crystal; symmetry; system; theory; volume [Å³ per atom]; experiment
VWSeTe3; P3m1; -; rev-vdW-DF2; 24.0; -
NbTaN2; P3m1; -; PET-MAD-S 1.6 (machine-learned potential); 13.0; -
CuNi3Co4; Pmmm; -; EAM (force field); 11.1; -
Ru3W; Pmmm; -; DFT-PBEsol; 14.0; -
cuprite dicopper oxide; -; -; DFT-PBEsol; 12.5; volume 12.96 Å³/atom (diffraction)
InGaPSb; Pm; -; DFT-PBE; 28.2; -
cubic calcium hafnate; -; at 4 gigapascals; DFT-PBE; 13.7; -
SnHfO4; R-3m; -; SevenNet-0 (machine-learned potential); 11.2; -
MoW3Te8; Pmm2; biaxial ε∥ = -1.5%, (010) plane; rev-vdW-DF2; 24.9; -
Pd4MnMgLi2; R-3m; -; PET-OMat-S (machine-learned potential); 14.6; -
Si3Ge2Sn; Imm2; biaxial ε∥ = +1%, (001) plane; PET-OMat-S (machine-learned potential); 24.1; -
rutile titania; P42/mnm; biaxial ε∥ = +1%, (001) plane; Buckingham (force field); 10.3; unstrained TiO2 (P42/mnm): volume 10.41 Å³/atom (diffraction)
stannite Cu2CdGeSe4; I-42m; -; PBEsol+U; 22.7; -
sodium bisulfide; P4/nmm; -; PBE+D3(BJ); 17.9; -
Ti3C2; R3m; -; PET-OMat-S (machine-learned potential); 12.2; -
double perovskite OsLiBa2O6; -; biaxial ε∥ = -0.75%, (111) plane; PET-OMat-S (machine-learned potential); 13.6; unstrained OsLiBa2O6 (Fm-3m): volume 13.31 Å³/atom (diffraction)
NbSi7C8; P3m1; -; GFN1-xTB (tight binding); 11.6; -
ZnCuMg2S4; P4mm; -; DFT-PBE; 16.8; -
Ni2CuSn; F-43m; at 1.5 GPa; r2SCAN+rVV10; 12.8; Ni2CuSn (Fm-3m) at ambient pressure: volume 13.05 Å³/atom (diffraction)
Sn9C; Cm; -; PET-OMAD-S (machine-learned potential); 29.9; -
AlGaN2; Cm; Cm ordered phase, 50% dissimilar pairs; SevenNet-l3i5 (machine-learned potential); 11.2; -
AlGa6Sb7; Imm2; biaxial ε∥ = -0.5%, (001) plane; DFT-r2SCAN; 28.8; -
AgAu3Pd2; C2/m; biaxial ε∥ = -0.5%, (001) plane; SevenNet-l3i5 (machine-learned potential); 17.1; -
BiPbO3; Pm-3m; -; SevenNet-l3i5 (machine-learned potential); 16.7; -
NiMnFe; Fmm2; -; MEAM (force field); 11.8; -
pyrite-type palladium diantimonide; -; -; MACE-MPA-0 (machine-learned potential); 23.6; volume 22.45 Å³/atom (diffraction)
Ga4PN3; P-43m; biaxial ε∥ = +1%, (111) plane; DFT-PBEsol; 13.5; -
wurtzite indium(III) antimonide; -; +0.8% [1-100] uniaxial strain; DFT-PBE; 36.7; unstrained InSb (F-43m): volume 33.85 Å³/atom (diffraction)
Al2ScYO6; P-3m1; biaxial ε∥ = +1%, (10-10) plane; PET-OMat-S (machine-learned potential); 11.4; -
Sn4GeS5Se5; P3m1; -3% uniaxial strain along [11-20]; PBE+D3(BJ); 23.1; -
NaInO; P4/mmm; -; SevenNet-0 (machine-learned potential); 17.4; -
Pd4Al3Si; R3; -; DFT-r2SCAN; 14.2; -